Computed values

Measurements on Na3YCl6 (P21/c) find a volume of 25.23 Å³/atom (293 K, diffraction). At the r2SCAN+rVV10 level, Na3YCl6 [Fm-3m] shows a volume of 28.5 Å³ per atom.

At the r2SCAN level, Zr3Os [Cmcm] shows a volume of 21.2 Å³ per atom.

According to r2SCAN, CeNiAl4Ge2 [R-3m] has a volume of 19.2 Å³ per atom.

According to r2SCAN+rVV10, Sr2CuFeO6 [Fm-3m] has a volume of 11.0 Å³ per atom.

At the PBE level, Z phase (CrTaN) shows a volume of 11.2 Å³ per atom.

Experimentally, KN3 (I4/mcm) has a volume of 16.62 Å³/atom (diffraction). At the PBEsol level, tetragonal potassium azide shows a volume of 16.2 Å³ per atom.

According to r2SCAN+rVV10, RaThBr6 [Cmme] has a volume of 33.8 Å³ per atom.

Experiment gives CuMoO4 (P-1) a volume of 11.13 Å³/atom (diffraction). According to r2SCAN, cupric molybdate [P42/m] has a volume of 22.8 Å³ per atom.

According to PBE, KH2F2(BF4) [C2] has a volume of 14.3 Å³ per atom.

According to r2SCAN+rVV10, SnGeSe2 [Pmc21] has a volume of 25.3 Å³ per atom.

At the r2SCAN+rVV10 level, CsBi [P21/c] shows a volume of 49.0 Å³ per atom.

According to r2SCAN, RbKAu2Te2 [Pmma] has a volume of 35.7 Å³ per atom.